Simulation summary

At the HSE06 level, rhombohedral Sb3 Sn1 Te4 Y8 (space group R-3m) shows an elastic tensor component C33 of 93.41 GPa, an elastic tensor component C44 of 52.80 GPa and a νH of 0.248. At the PET-OMAD-S+D3(BJ) (machine-learned potential) level, the neutral Zr(i) defect in rhombohedral Hf1 Se8 Zr3 (space group R-3m) (24-atom cell, from the pure elements) shows a formation enthalpy of -2.62 eV. At the r2SCAN+D3(BJ) level, a 2D sheet of rhombohedral S2 Sb2 Te1 (space group R-3m) (3 layers) shows a CBM depth below vacuum of 4.89 eV. According to PBEsol, monoclinic In1 Pt2 Sr2 (space group C2/c) has a cell volume per atom of 24.5 Å^3/atom. In the lab, In1 Pt2 Sr2 (C2/c) shows a volume of 24.86 Å³/atom (diffraction). According to PBEsol, the In(Hg) defect in triclinic Ga2 Hg1 Se3 Te1 (space group P1) (1 in 5) has a substitutional energy of 0.27 eV. At the optB88-vdW level, the neutral In(Ag) defect in tetragonal Ag1 Au2 In2 Sn1 (space group P-4m2) (24-atom cell, from the pure elements) (remark: doubtful: it includes the strain energy of another functional's geometry) shows a formation enthalpy of -0.60 eV. At the WC level, tetragonal Cs3 O4 Os1 (space group I4/mmm) shows an electronic density of states near the Fermi level (within about 0.4 eV) of 0.458 states/eV per atom, a spin polarization near the Fermi level of 61.81 % and a largest atomic spin magnetic moment of 0.564 μ_B. At the MACE-MPA-0 (machine-learned potential) level, a neutral vanadium-on-W antisite defect (next to 4 S and 2 Se) in monoclinic S7 Se1 V1 W3 (space group Pm) (24-atom cell, from the pure elements) (remark: doubtful: it includes the strain energy of another functional's geometry) shows a formation enthalpy of -0.12 eV. At the vdW-DF2 level, tetragonal Ag2 Ga1 Si1 Sr1 (space group I4mm) (remark: doubtful: it includes the strain energy of another functional's geometry) shows an E_f of -0.17 eV/atom. At the MVS level, orthorhombic Cd5 Pb3 S2 Se2 Te4 (space group Fmmm) shows an electronic density of states near the Fermi level (within about 0.4 eV) of 0.099 states/eV per atom. According to PET-OMAD-S (machine-learned potential), tetragonal Cd1 Hg2 Te5 Zn2 (space group I-4m2) has a frequency of the lowest Γ-point optical mode (negative values denote imaginary frequencies) of 16.90 cm^-1. At the r2SCAN level, the As(Ge) defect (next to 1 Ge and 3 Sn) in trigonal Ge7 Sn5 (space group P3) (1 in 21) shows a length of lattice vector a of 7.395 Å, a lattice constant c of 7.059 Å, an average distance from the impurity site to the 4 nearest atoms of 2.629 Å and a ΔV_atom/V_atom of 0.367 %. At the MACE-MPA-0 (machine-learned potential) level, tetragonal Al1 Zr4 (space group I4/m) shows a cell volume per atom of 21.3 Å^3/atom. According to r2SCAN+SOC, a neutral Ar interstitial in La3Ru2 (space group R-3c) (30-atom cell, La-rich) (remark: doubtful: it includes the strain energy of another functional's geometry) has a formation enthalpy of 1.98 eV. At the BEEF-vdW level, the (100) surface plane of tetragonal Ni2 Sn1 U2 (space group P4/mbm) (6.7 Å film) shows a magnetic moment per atom of 0.74 μ_B/atom. According to r2SCAN, the Mn(Sc) defect (site 1 of 3) in tetragonal Ir1 Sc5 Zn4 (space group P4/mmm) (1 in 20) (remark: doubtful) has a net spin magnetization integrated over the cell of 3.204 μ_B.